Simulation summary

Q: What does GGA-PBEsol give for an antimony-on-sulfur substitution (SbS) in Sc2CS (P6_3/mmc, No. 194) (1 out of 8)?
A: The substitution energy is 4.08 eV.

Task: estimate the r²SCAN+SOC result for Bi substituting for Pb in Y3PbC (Pm-3m) (1 in 8).
Answer: density of states within about 0.4 eV of the Fermi level 0.444 states/eV per atom

Q: What does r2SCAN meta-GGA give for a silver-on-palladium substitution (AgPd) in Mg4Pd3 (R-3, No. 148) (1 out of 12) (remark: doubtful)?
A: The density of states within about 0.4 eV of the Fermi level is 0.358 states/eV per atom.

Q: What does r²SCAN+D4 give for an isolated sheet of Sb2SeS2?
A: The hole mass (harmonic mean over directions) is 0.717 m_e.

Q: What does GGA-PBEsol give for a hydrogen-on-oxygen substitution (HO) in anatase TiO2 (2.78% H doping)?
A: The theoretical widest gap near the Fermi level is 2.216 eV and the theoretical gap between filled and empty levels is 0.000 eV.
Experiment gives undoped TiO2 (anatase, I41/amd) a band gap of 3.21 eV (powder, UV-vis diffuse reflectance).

Q: What does GGA-PBEsol give for the (001) facet of Sn2Se3 (Pnma, No. 62) (7.1-Å-thick slab)?
A: The surface energy is 0.12 J/m².

Q: What does BEEF-vdW give for Ga3Al2BAs6 (C2, No. 5) (remark: doubtful: it includes the strain energy of another functional's geometry)?
A: The formation energy is -0.25 eV per atom.

Task: estimate the r2SCAN meta-GGA result for Ta2WMn (Pmma).
Answer: formation energy -0.06 eV per atom

Q: What does GGA-PBEsol give for a vanadium-on-tantalum substitution in TaNb3Mo (P-1, No. 2) (1 out of 6)?
A: The substitution energy is 0.26 eV.

Task: estimate the r²SCAN+D3(BJ) result for a calcium-on-antimony substitution (CaSb) (3-fold site) in stibnite Sb2S3 (1 out of 16).
Answer: lattice constant a 11.41 Å, lattice constant b 3.839 Å, lattice constant c 11.06 Å, mean distance from the doped site to its 3 nearest neighbours 2.837 Å and change in volume per atom -1.527 %

Task: estimate the MACE-MPA-0 (machine-learned potential) result for Pd7BiAs2 (Fmmm, No. 69).
Answer: volume 17.6 Å³ per atom

Q: What does r2SCAN meta-GGA give for a neutral gallium vacancy (VGa) (next to 1 In, 1 P and 2 Sb) in In3Ga3P4Sb2 (P1, No. 1) (36-atom supercell)?
A: The mean outward shift of the defect site's first shell of neighbours is -0.262 Å and the largest shift of a host atom is 0.625 Å.

Q: What does HISS give for Al5InAs6 (P31m)?
A: The volume is 23.4 Å³ per atom.

Task: estimate the HISS result for Ba2MgAu (R3m, No. 160).
Answer: density of states within about 0.2 eV of the Fermi level 0.734 states/eV per atom and mean Fermi velocity 4.445 10⁵ m/s

Task: estimate the r2SCAN meta-GGA result for a scandium-on-titanium substitution (ScTi) in TiPt7 (C2/m, No. 12) (1 out of 4).
Answer: density of states within about 0.4 eV of the Fermi level 0.785 states/eV per atom

Task: estimate the HSE06 hybrid DFT result for the (001) surface of Ca4Ir (I41/amd) (8.1 Å film).
Answer: theoretical band gap 0.00 eV

Task: estimate the GGA-PBEsol result for Sc4AlInN6 (Cmmm, No. 65) (remark: doubtful).
Answer: mean electron effective mass 0.24 electron masses

Task: estimate the r2SCAN meta-GGA result for Fe substituting for Co in Sr2CoTeO6 (P21/c) (1 in 4).
Answer: lattice constant a 5.652 Å, lattice constant b 5.620 Å, lattice constant c 9.736 Å, mean distance from the doped site to its 6 nearest neighbours 2.094 Å and change in volume per atom 0.308 %

Q: What does MS0 give for an isolated sheet of ZrSnSSe3 (Pm, No. 6) (2 layers thick)?
A: The theoretical band gap is 0.96 eV.

Task: estimate the evGW0@r²SCAN result for a neutral Li-on-Na antisite in NaLiMnS2 (P1) (30-atom cell).
Answer: theoretical widest gap near the Fermi level 4.410 eV and theoretical gap between filled and empty levels 4.410 eV

Task: estimate the HISS result for an isolated sheet of Ta2BSe2 (R-3m, No. 166) (1L nanosheet).
Answer: theoretical band gap 0.00 eV

Q: What does r2SCAN meta-GGA give for Al6P5As (C222)?
A: The lattice constant a is 5.511 Å, the lattice constant b is 16.53 Å and the lattice constant c is 5.511 Å.

Q: What does mBEEF give for the (100) surface of Hf2PdGe2 (P4/mbm) (9.8 Å film)?
A: The theoretical band gap is 0.00 eV.

Task: estimate the HISS result for a (110) slab of Ti3RhPt2 (approximately 8 Å in thickness, {110}-oriented in the parent tetragonal frame, nickel in place of the outermost platinum).
Answer: density of states within about 0.2 eV of the Fermi level 0.680 states/eV per atom

Q: What does GGA-PBEsol give for an iridium-on-niobium substitution (IrNb) in A15 Nb3Al (Pm-3n, No. 223) (1 out of 24)?
A: The density of states within about 0.4 eV of the Fermi level is 1.127 states/eV per atom.

Q: What does GGA-PBEsol give for CoAuIn3 (P3m1)?
A: The bulk modulus is 105 GPa.

Q: What does AM05 give for PdSe (P42/m)?
A: The density of states within about 0.4 eV of the Fermi level is 0.422 states/eV per atom.

Q: What does AM05 give for Rh3CuAl2 (P4/mmm, No. 123)?
A: The density of states within about 0.4 eV of the Fermi level is 0.606 states/eV per atom.

Q: What does r2SCAN meta-GGA give for the (11-20) facet of TiV2C2 (R-3m, No. 166) (8.8-Å-thick slab)?
A: The surface energy is 3.47 J/m².

Q: What does r²SCAN+D3(BJ) give for InGaAl4Sb6 (Cm, No. 8) (remark: doubtful: it includes the strain energy of another functional's geometry)?
A: The formation energy is -0.22 eV per atom.

Q: What does r2SCAN meta-GGA give for the (010) facet of Rb2CdSbH (P2_1/m, No. 11) (7.1-Å-thick slab)?
A: The distance between the film's outermost nuclei is 5.967 Å and the shortest distance between two atoms is 1.870 Å.

Task: estimate the BEEF-vdW result for the (100) facet of AgInS2 (Pmn2_1, No. 31) (10.3-Å-thick slab).
Answer: ionization potential 5.83 eV